{"compound": "NbTiSr₂O₆", "space_group": "P4/mmm, no. 123", "system": "under biaxial strain of -0.8% in the (110) plane", "method": "GGA-PBEsol", "volume [A^3/atom]": 12.3}
{"compound": "orthorhombic AgCsCl₂", "method": "HSE", "computed direct gap Eg,dir [eV]": 4.113}
{"compound": "lithium iron(III) diphosphate (LiFeP₂O₇)", "space_group": "P2₁, no. 4", "method": "GGA-PBEsol", "net magnetic moment μ [μB/atom]": 0.45}
{"compound": "TiSSe", "system": "2D sheet, using the ReSSe cell parameters", "method": "GGA-PBEsol", "remark": "doubtful", "workfunction [eV]": 5.09}
{"compound": "In₂Sc₂YN₅", "space_group": "R3m, no. 160", "method": "PET-OMAD-S (machine-learned potential)", "frequency of the lowest Γ-point optical mode (negative values denote imaginary frequencies) [1/cm]": 82.29}
{"compound": "TaSbO₅", "space_group": "Pmma, no. 51", "method": "PET-MAD-S 1.6 (machine-learned potential)", "remark": "without LO-TO splitting", "highest phonon wavenumber at q = 0 (without LO–TO splitting) [1/cm]": 985}
{"compound": "ordered MoS₁.₂₅Se₀.₇₅", "space_group": "Pm, no. 6", "system": "Pm chemical order, 55% hetero-pairs", "method": "DFT-LDA", "E_f [eV/atom]": -0.95}
{"compound": "ScLiAs₂O₇", "space_group": "C2, no. 5", "system": "+1.2% uniaxial strain parallel to [100]", "method": "GGA-PBE", "harmonic average of the effective mass of holes over crystal directions [m_e]": 3.284}
{"compound": "ordered YSc₀.₅In₁.₅N₃", "space_group": "C2, no. 5", "method": "DFT-LDA", "remark": "doubtful: it includes the strain energy of another functional's geometry", "E_f [eV/atom]": -1.07}
{"compound": "PdCoNi", "space_group": "I4mm, no. 107", "method": "MACE-MPA-0 (machine-learned potential)", "incompressibility [GPa]": 186}
{"compound": "Pb₂Pt", "space_group": "P31m, no. 157", "method": "DFT-LDA", "DOS within ~0.4 eV of EF [states/eV per atom]": 0.495}
{"compound": "Al₂YLuO₆", "space_group": "P-3m1, no. 164", "system": "using the TiYAl₂O₆ cell parameters", "method": "GGA-PBE", "avg. NN distance rNN [angstrom]": 1.921, "average of the 6 shortest interatomic distances from the Lu site [angstrom]": 2.178}
{"compound": "HfSeTe", "system": "2D sheet, +4.8% in-plane biaxial strain", "method": "GGA-PBE", "computed direct gap Eg,dir [eV]": 0.907}
{"compound": "TaPb₂ScO₆", "space_group": "Pmm2, no. 25", "system": "under biaxial strain of -1% in the (001) plane", "method": "GGA-PBEsol", "frequency of the lowest Γ-point optical mode (negative values denote imaginary frequencies) [1/cm]": -58.74, "orientationally averaged electronic relative permittivity εr,∞": 6.376, "n_avg (long-wavelength limit, mean over directions)": 2.525, "experiment": "unstrained TaPb2ScO6 (perovskite): refractive index = 2.489 (single crystal, at 590 nm, prism critical angle)"}
{"compound": "InGa3N4", "space_group": "P3m1", "system": "-2.4% uniaxial strain along [0001]", "method": "GFN1-xTB (tight binding)", "energy relative to the unstrained structure [meV atom⁻¹]": 4.112, "σ (uniaxial, tension positive) [GPa]": -3.933}
{"compound": "monoclinic Nb₆C₅", "system": "-1.2% uniaxial strain parallel to [100]", "method": "GGA-PBE", "volume [A^3/atom]": 12.2, "experiment": "unstrained Nb6C5 (C2/m): volume = 12.00 Å³/atom (diffraction)"}
{"compound": "ordered Zr₀.₅Ti₀.₅O₂", "space_group": "P2/c, no. 13", "system": "under biaxial strain of +1.2% in the (001) plane", "method": "GGA-PBE", "computed E_gap [eV]": 2.65, "experiment": "unstrained Zr0.5Ti0.5O2 (alloy, Pbcn): band gap = 3.65 eV (diffuse reflectance at room temperature)"}
{"compound": "Ni₂CoRuGe₄", "space_group": "Pm, no. 6", "method": "optB86b-vdW", "computed E_gap [eV]": 0.00}
{"compound": "ordered Hf₀.₅Zr₀.₅PI₀.₅Cl₀.₅", "system": "2D sheet", "method": "optB88-vdW", "EA [eV]": 4.65}
{"compound": "In₂NP", "space_group": "P3m1, no. 156", "method": "DFT-LDA", "DOS within ~0.2 eV of EF [states/eV per atom]": 0.131}
{"compound": "tin antimonide (SnSb)", "space_group": "P4/mmm, no. 123", "system": "+1.5% [110] uniaxial strain, lateral dimensions fixed", "method": "PBE+D3(BJ)", "remark": "doubtful", "mean Fermi speed [10⁵ m/s]": 11.63, "energy relative to the unstrained structure [meV atom⁻¹]": 1.352}
{"compound": "Mg3ZnS4", "space_group": "Cmmm", "method": "PBE+D3", "volume [A^3/atom]": 17.2}
{"compound": "ordered W₀.₅Mo₀.₅Ni₃", "space_group": "P-6m2, no. 187", "method": "AM05", "remark": "doubtful: it includes the strain energy of another functional's geometry", "E_f [eV/atom]": -0.04}
{"compound": "NbTiCN", "space_group": "P4/mmm, no. 123", "method": "r²SCAN", "E_f [eV/atom]": -1.23}